DFT results

Zn7Pt3 [Amm2]; PET-OMat-S (machine-learned potential); G_Hill: 34.14 GPa; VRH-averaged elastic modulus E: 93.38 GPa; Poisson's ratio ν_H in the Hill approximation: 0.367; speed of sound (longitudinal, polycrystalline): 3.731 km/s; speed of sound (shear waves, polycrystal): 1.708 km/s; Debye temperature from elastic wave velocities: 233.4 K
NiCo3Ta2Si4 [P-4m2]; GGA-PBEsol; minimum optical phonon frequency ω_min at the Γ point (imaginary modes negative): 84.60 cm⁻¹
Al6Mn [Cmcm], uniaxial [001] strain of -1.5%; HSE; volume per atom: 14.8 Å^3/atom
IGZO [R3m], biaxial ε_∥ = -1.5%, (11-20) plane; GGA-PBEsol; strain energy E_s: 4.059 meV atom⁻¹; average in-plane stress (tensile positive): -3.512 GPa
Al5InAs3Sb3 [P3m1]; r²SCAN; a: 4.245 Å; c: 20.82 Å; crystal density: 4.292 g/cc; mean distance to the closest neighbouring atom: 2.553 Å
monoclinic carbon tetrabromide, at a pressure of 2 GPa; PET-OMAD-S+D3(BJ) (machine-learned potential); volume per atom: 23.6 Å^3/atom [experiment: CBr4 (C2/c) at ambient pressure: volume 31.88 Å³/atom (diffraction)]
Hf3TiCr2Si4 [Amm2], +2% uniaxial strain along [100]; HSE; average DOS within approximately ±0.2 eV of the Fermi level: 0.320 states/eV per atom; strain energy E_s: 3.799 meV atom⁻¹; uniaxial stress (tension positive): 3.902 GPa
Bi2Ag2Ca2Se3S3 [Pm], constrained to the Sr2Ag2Bi2Se3S3 lattice; r²SCAN; effective mass of electrons: 0.32 m₀
AlCuAgPt [Pmmm], biaxial ε_∥ = -1.6%, (001) plane; GGA-PBEsol; volume per atom: 14.0 Å^3/atom
Li3Ge [Fm-3m]; WC; average DOS within approximately ±0.2 eV of the Fermi level: 0.334 states/eV per atom; Fermi-surface average of v_F: 7.519 10⁵ m/s
Si3Ge5O16 [P1]; GGA-PBEsol; effective mass of electrons: 0.44 m₀
lanthanum oxyorthosilicate [C2/c], (001) biaxial strain, ε_∥ = +3%, ε_⊥ = 0; HSE (remark: doubtful); m_h* (harmonic average over directions): 2.219 m₀
Al3Ga2N5 [Imm2]; r²SCAN; calculated VBM–CBM gap: 3.60 eV [experiment: Al3Ga2N5 (alloy, P63mc): band gap 5.0 eV (film, 10 K, band-edge photoluminescence peak)]
Fe7Si2O12 [C2/c]; HSE; net magnetization: 1.43 μB per atom
FeNO4 [C2]; HSE; net magnetization: 0.00 μB per atom
C10H8Cl2F2N2Pt [P-1], at a pressure of 0.5 GPa; LDA (remark: doubtful); m_h* (harmonic average over directions): 8.422 m₀
AlZrHf5As2 [Amm2]; GGA-PBEsol; volume per atom: 19.2 Å^3/atom
La4SbP2Te [P2/m], constrained to the La4SbP2Se lattice; GGA-PBEsol; Debye temperature from elastic wave velocities: 277.5 K
TaNbCo4 [P-3m1], P-3m1 order with 38% unlike pairs; HSE12s (remark: doubtful: it includes the strain energy of another functional's geometry); total energy with respect to the P63mc-ordered phase: 7.081 meV atom⁻¹
NiCo [R-3m], at a pressure of 9 GPa; GGA-PBEsol; average DOS within approximately ±0.2 eV of the Fermi level: 1.024 states/eV per atom; Fermi-surface average of v_F: 3.575 10⁵ m/s; spin polarization near the Fermi level: -70.07 %; largest atomic spin magnetic moment: 1.587 μ_B [experiment: NiCo (alloy, Fm-3m) at ambient pressure: ordered moment 1.8 μB (for Co, neutron diffuse scattering)]
NiCoPt5Fe3 [Pm]; r²SCAN; average DOS within approximately ±0.2 eV of the Fermi level: 0.596 states/eV per atom; spin polarization near the Fermi level: -46.02 %; largest atomic spin magnetic moment: 3.291 μ_B
HgSn2PbS4 [P2/m]; LDA; volume per atom: 22.8 Å^3/atom
Cu5CoPt4 [C2/m]; LDA; average DOS within approximately ±0.2 eV of the Fermi level: 0.908 states/eV per atom; spin polarization near the Fermi level: -49.75 %; largest atomic spin magnetic moment: 1.859 μ_B
CuPt8 [I4/mmm]; r²SCAN; E_form: -0.06 eV/atom
NbSn4S8Se2 [P3m1], +1.5% shear strain between [11-20] and [0001]; BEEF-vdW; average DOS within approximately ±0.4 eV of the Fermi level: 0.168 states/eV per atom
RhRb2CsO4 [I-4m2], uniaxial [001] strain of -1%; HSE; largest atomic spin magnetic moment: 0.922 μ_B; strain energy E_s: 0.288 meV atom⁻¹; uniaxial stress (tension positive): -0.303 GPa
Ag3AsSe3 [R3c]; optB88-vdW (remark: doubtful: it includes the strain energy of another functional's geometry); E_form: -0.07 eV/atom [experiment: formation enthalpy -102 kJ/mol (at 298 K, by electromotive force measurements)]
trinickel silicide [Pm-3m]; r²SCAN; volume per atom: 10.4 Å^3/atom
Bi2TaYO8 [Cmmm]; OFR2; average DOS within approximately ±0.4 eV of the Fermi level: 0.215 states/eV per atom
In2Ni2Cu [P-3m1], constrained to the CuAu2In2 lattice; GGA-PBEsol; average DOS within approximately ±0.2 eV of the Fermi level: 0.690 states/eV per atom
C16H10CdN4S4 [C2]; rVV10; volume per atom: 12.1 Å^3/atom
BiPbAu [F-43m]; HSE (remark: doubtful: it includes the strain energy of another functional's geometry); energy difference ΔE with respect to the P3m1 phase: -46.11 meV atom⁻¹